Computed values

| compound | symmetry | case | functional | remark | result | experiment |
|---|---|---|---|---|---|---|
| C2SiZr | R3m | - | DFT-PBEsol | - | min. optical phonon freq. at Γ (imag. as negative) 128.4 cm⁻¹ | - |
| S3SeSn2 | Cm | ultrathin sheet, 2 layers | DFT-HSE06 | - | calculated smallest direct gap 1.766 eV | - |
| As2S8TiZn | C2 | ultrathin sheet, 2 layers | DFT-HSE06 | - | conduction band minimum below the vacuum level 5.25 eV | - |
| CaMoO4 (calcium molybdenum oxide) | I41/a | (001) slab, 8.3 Å film | DFT-HSE06 | - | valence band maximum below the vacuum level 8.47 eV | - |
| rutile SnO2 | P42/mnm | (100) surface, 11.9 Å film | DFT-PBEsol | - | mean nearest-neighbour distance 2.043 angstrom; film thickness t from the outermost nuclear positions 11.69 angstrom; shortest interatomic distance 2.010 angstrom | - |
| BrHf2IN2 | - | ultrathin sheet | DFT-HSE06 | doubtful | valence band maximum below the vacuum level 5.94 eV | - |
| LiGaS2 (lithium gallium disulfide) | Pna21 | neutral sulfur vacancy (V(S)) (site 1 of 2), 32-atom cell, from the pure elements | PBEsol+D3(BJ) | doubtful: it includes the strain energy of another functional's geometry | formation enthalpy 3.18 eV | - |
| orthorhombic copper germanium selenide | - | - | DFT-PBE | - | calculated Eg 0.00 eV | band gap = 0.78 eV |
| monoclinic indium(II) selenide | C2/m | ultrathin sheet, 2 layers | LAK | - | conduction band minimum below the vacuum level 3.63 eV | InSe (layered, R3m): electron affinity = 4.45 eV (few layers) |
| BN (boron nitride) | P-6m2 | ultrathin sheet, 2 layers | DFT-PBEsol | doubtful: it includes the strain energy of another functional's geometry | cleavage energy Ecl 0.03 J/m² | - |
| NbS2Se6TaW2 | Pm | - | rev-vdW-DF2 | doubtful: it includes the strain energy of another functional's geometry | formation energy from the elements -0.78 eV atom⁻¹ | - |
| GeTeZr(100) surface | P4/nmm | 11.6 Å film | DFT-PBEsol | - | surface energy γ 1.34 J/m² | - |
| Li3Sb (trilithium antimonide) | Fm-3m | (110) slab, 4.6 Å film | DFT-PBE | - | conduction band minimum below the vacuum level 2.89 eV | Li3Sb (hexagonal, P63/mmc): electron affinity = 2.9 eV (n-type photocathode) |
| SnSi4C3Ge2 | R3m | - | DFT-PBE | - | formation energy from the elements 0.41 eV atom⁻¹ | - |
| GeSSb2Te3 | R3m | ultrathin sheet, 1 layer | LDA+SOC | doubtful | work function 4.68 eV | - |
| Zn2SSe | R3m | (11-20) surface, 7.8 Å film | Stillinger-Weber (force field) | - | surface energy γ 1.04 J/m² | - |
| AlGeLi | F-43m | substitutional phosphorus on the germanium site (P(Ge)), 1 in 16 | DFT-PBEsol | - | DOS within ~0.4 eV of EF 0.095 states/eV per atom | - |
| δ′-niobium(III) nitride(10-10) surface | - | 10.3 Å film | DFT-PBE | - | DOS within ~0.2 eV of EF 0.503 states/eV per atom | - |
| CoAg2Al3 | P3m1 | Cd substituting for Al (site 3 of 3), 1 in 12 | SevenNet-0 (machine-learned potential) | - | substitution energy E_sub 1.18 eV | - |
| NbTe4W | P-6m2 | neutral tellurium vacancy (V(Te)) (next to 3 W), 24-atom cell | rev-vdW-DF2 | - | average outward breathing displacement of the defect's nearest neighbours -0.191 angstrom; largest displacement magnitude among host-lattice atoms 0.246 angstrom | - |
| In2O3 | Pbca | neutral In vacancy (site 1 of 2), 40-atom cell, O-rich | r2SCAN+rVV10 | doubtful: it includes the strain energy of another functional's geometry | formation enthalpy 4.97 eV | - |
| AlInO3 | Cm | - | MACE-MPA-0 (machine-learned potential) | - | modulus of rigidity (Hill average) 39.05 GPa; E_Hill 102.2 GPa; νH 0.308; longitudinal sound speed in the polycrystalline material 5.133 km s⁻¹; transverse elastic wave velocity in the polycrystal 2.703 km s⁻¹; elastic-constant Debye temperature TD 395.3 K | - |
| GaScAlBN4 | Aem2 | - | rev-vdW-DF2 | doubtful: it includes the strain energy of another functional's geometry | formation energy from the elements -1.16 eV atom⁻¹ | - |
| Mo3S5TaTe3 | Pm | - | PBE+D3(BJ) | - | unit-cell edge length a 5.733 angstrom; cell length b 3.214 angstrom; lattice constant c 13.04 angstrom | - |